1. Cu2HgGeTe4 [I-4, #82]: r2SCAN shear modulus μ 22 GPa, Young's modulus of elasticity 58 GPa
2. Zn2Si2BiAs3 [C2, #5]: strained cells' stresses (r2SCAN) P-wave modulus M as provided to AMSET 121 GPa
3. Fe4Ir [I4/m, #87]: r2SCAN ΔHf -0.1 eV per atom
4. cubic GaV4S8: r2SCAN ρ_calc 3.85 g/cm3, decomposition energy (negative if stable) -19 meV atom⁻¹, cohesive energy 4.61 eV per atom, total DOS at the Fermi energy 0.21 per eV per atom
5. TlZnAsO4 [P21, #4]: HSE06 calculated Eg 4.6 eV
6. LiSiS2 [P2/c], bands: hse06, direction: fastest, kelvin: 300, field: 100, length: 50: ensemble Monte Carlo (on r2SCAN's valleys corrected by HSE06) (remark: with couplings borrowed from higher states) electron vd,max 0.54 10⁷ cm/s, electric field to reach 90% of the maximum electron drift velocity 1500 kV/cm, drift velocity of electrons in an electric field of 100 kV/cm 0.08 10⁷ cm/s, average electron energy at 100 kV/cm 0.041 eV, mean electron velocity over the first 50 nm of travel (E = 100 kV/cm) 0.0759 10⁷ cm/s, electron mobility parallel to the electric field (Monte Carlo) 8 cm² V⁻¹ s⁻¹
7. MgS [F-43m]: HSE06 calculated Eg (direct) 4.52 eV, ρ_calc 2.06 g/cm3, decomposition energy (negative if stable) 22 meV atom⁻¹ [experiment: MgS (Fm-3m): density = 2.68 g/cm³ (pycnometry)]
8. Mg2Sn2AsP3 [C2, #5]: r2SCAN+rVV10 volume per atom 25 A^3/atom
9. CaC6 [R-3m, #166]: r2SCAN ρ_calc 2.58 g/cm3, decomposition energy (negative if stable) 35 meV atom⁻¹, cohesive energy 6.89 eV per atom, total DOS at the Fermi energy 0.20 per eV per atom
10. AlB [R-3m]: r2SCAN electrical resistivity at 300 K 4 μΩ cm
11. Bi2MgTe4 [R-3m], (0001) surface: r2SCAN+rVV10 surface energy γ 0.1 J m⁻²
12. Cu2HgGeSe3S(111) [Cm, #8]: r2SCAN surface energy γ 0.4 J m⁻²
13. Zr4NiP [P4/mcc, #124]: r2SCAN ΔHf -0.7 eV per atom
14. Li12RhZn6 [R-3]: r2SCAN TDDFT absorption depth at 30.4 nm 51.1 nm, TDDFT absorption depth at 58.4 nm 38.2 nm, TDDFT reflectance at 30.4 nm 0.07 %, TDDFT reflectance at 58.4 nm 0.80 %, ratio of the absorption depth at 30.4 nm to that at 58.4 nm 1.34
15. CaFeOSe [Pnma, #62]: HSE06 calculated Eg (direct) 3.10 eV [experiment: CaFeOSe (polar orthorhombic layered polymorph (Cmc21)): band gap = 2.11 eV (powder, diffuse reflectance UV-visible spectroscopy)]
16. Zr4Pt2N [Fd-3m, #227], element: Pt: PBEsol, harmonic Pt RMS thermal displacement per Cartesian direction at 298 K from PBEsol 0.096 Å
17. Ti9SnO20 [C2/m, #12]: HSE06 volume per atom 10 A^3/atom
18. PdCu7 [Fm-3m, #225]: r2SCAN ΔHf 0.0 eV per atom
19. YSAG (Y3Sc2Al3O12): r2SCAN+rVV10 shear modulus μ 93 GPa, Young's modulus of elasticity 236 GPa
20. Cr2Se3 [P-31c, #163], double counting: fixed, bands: r2scan, kelvin: 600: r2SCAN+DMFT at 600 K with no U on the anions and a fixed double counting (remark: sensitive to the assumed scattering) DMFT-calculated S²/ρ in the PM phase at 600 K 0.4 μW/(cm K²)
21. HgCdPCl [Pna21]: HSE06, on the structure from r2SCAN+rVV10 HSE06 electronic dielectric constant 4.77
22. NaSrHg [I4/mmm, #139]: r2SCAN+rVV10 bulk modulus B 23 GPa
23. Sc4SiS2 [Cmcm], (023) surface: r2SCAN surface energy γ 1.1 J m⁻²
24. ScZr7 [Immm, #71]: r2SCAN volume per atom 24 A^3/atom
25. La3AlO [Pm-3m]: r2SCAN intermediate-to-maximum principal plasma frequency ratio 1, solar absorption efficiency of a flat surface 40 %, visible light transmittance of a film 200 nm thick 0.00 %, plasmonic quality factor −ε1/ε2 at 555 nm 0.42, reflectivity at 555 nm 59 %, reflectance difference between polarizations at 555 nm 0 points
26. GeSiS4(100) [I-4, #82]: r2SCAN+rVV10 E_vac − E_VBM 6.4 eV
27. MnCu4Sn [F-43m, #216]: r2SCAN ΔHf 0.0 eV per atom
28. CdSiBi2(211) [I-42d, #122]: r2SCAN+rVV10 surface energy γ 0.5 J m⁻²
29. Sc2SeS [R-3m, #166]: r2SCAN with the coupling to phonons r2SCAN Sommerfeld coefficient 6.52 mJ/(mol K²)
30. SmMn2O5 [Pbam]: HSE06 (remark: 4f levels left out) calculated Eg 3.0 eV
31. Mg4Mo2O9 [C2/c, #15]: r2SCAN mean O 1s core-level shift due to screening 1.16 eV
32. Ba5Bi2O2(100) [Ima2, #46]: r2SCAN surface energy γ 0.4 J m⁻²